First-principles data

With r2SCAN, we obtain for ZnMgSi2P4O16 [C2/m, #12] a volume of 10.0 Å³/atom.
Calculations on Ni6Pd2CoFe3 [P4mm, #99] (ε_biax = +1.5% in the (110) plane) with r2SCAN yield a volume of 11.9 Å³/atom.
With BEEF-vdW, we obtain for AlGaPAs [P3m1, #156] a volume of 22.4 Å³/atom.
With revTPSS, we obtain for Hg4CdTe5 [I-4, #82] a volume of 35.5 Å³/atom.
Calculations on NbLu3O7 [Pnma, #62] with r2SCAN+D3(BJ)-ATM yield a volume of 12.6 Å³/atom.
With rev-vdW-DF2, we obtain for BaAs2F8 [C2/m] a volume of 15.2 Å³/atom.
Calculations on C6ClI2N3O6 [C2, #5] with SevenNet-0+D3(BJ) (machine-learned potential) yield a volume of 19.2 Å³/atom.
Calculations on CoTi8 [I4/mmm, #139] (pressure: 12 GPa) with SOGGA11 yield a volume of 15.6 Å³/atom.
Calculations on Ta3FeCo7Sn [R3m] (at 6 GPa) with MACE-MPA-0 (machine-learned potential) yield a volume of 12.6 Å³/atom.
With HSE06, we obtain for akimotoite (MgSiO3) [R-3] a volume of 8.7 Å³/atom. Experiment gives MgSiO3 (R-3) a volume of 8.75 Å³/atom (diffraction).
With PBEsol, we obtain for Cu2FeAl2 [I4/mmm, #139] a volume of 11.9 Å³/atom.
With r2SCAN, we obtain for NbK3O4 [I-42m, #121] a volume of 21.7 Å³/atom.